First-principles data

* B2 AgLi: DFT (r2SCAN) atomic volume 16 Å3/atom; vs measured: volume 15.90 Å³/atom (diffraction)
* monoclinic lithium silver iodide (LiAg₃I₄) (C2/m): mBJ computed band-gap energy 2.4 eV
* monoclinic In₆PAs₅ (Pm), +1.5% shear deformation between [001] and [100]: GFN1-xTB (tight binding) energy relative to the unstrained structure 0.239 meV atom⁻¹, τ_shear 0.191 GPa
* orthorhombic Nb₂CSi (Pmmn): PET-OMat-S (machine-learned potential) wavenumber of the lowest-lying optical phonon at the Brillouin zone centre (negative if imaginary) -161.7 cm-1
* monoclinic yttrium lutetium tantalum oxide (YLuTa₂O₈) (C2), (001) in-plane biaxial strain of +2.4%: DFT-PBE CBM effective mass 1.58 m_e
* orthorhombic In₂AlP₂As (Imm2), at the lattice parameters of In₂GaP₂As: HSE06@PBE computed band-gap energy 2.0 eV
* orthorhombic SnHfSi₂Se₈ (Pmmm): DFT-PBE atomic volume 25 Å3/atom
* monoclinic strontium lutetium aluminum germanide (SrLuAl₄Ge₄) (P2/m): DFT-PBE density of states within about 0.2 eV of the Fermi energy 0.211 states/eV per atom
* cubic platinum silicide (PtSi) (P2₁3): WC density of states within about 0.2 eV of the Fermi energy 0.222 states/eV per atom
* orthorhombic Cr₂NF₂Cl (Pmmm): DFT-PBEsol density of states within about 0.2 eV of the Fermi energy 0.410 states/eV per atom, spin polarization P close to the Fermi level 30.15 %, maximum site-projected spin moment 2.161 Bohr magnetons
* tetragonal HfZrSiGeO₈ (I4̄), +1.12% shear deformation between [110] and [001]: PBE0@PBE computed band-gap energy 6.9 eV
* tetragonal Na₂CaOF₂ (P4/mmm), (001) in-plane biaxial strain of +0.5%: DFT-PBE atomic volume 17 Å3/atom
* tetragonal SiGa (I4̄m2): DFT-PBEsol (remark: doubtful) mean nearest-neighbour distance 2.569 angstrom, cell parameter a 4.958 angstrom
* monoclinic cadmium nickel chromium oxide (Cd₃NiCr₈O₁₆) (Cm): PBE+U computed Eg sampled on the k-grid (possibly larger than the full-zone gap, set to 0 when less than 0.1 eV) 2.70 eV
* trigonal magnesium zinc selenide (MgZn₂Se₃) (P3m1): MACE-MPA-0 (machine-learned potential) ΔHf -0.9 eV/atom
* orthorhombic indium vanadium selenide (InVSe₄) (Cmmm), external pressure of 5 GPa: DFT (r2SCAN) net magnetic moment μ 0.1 μ_B/atom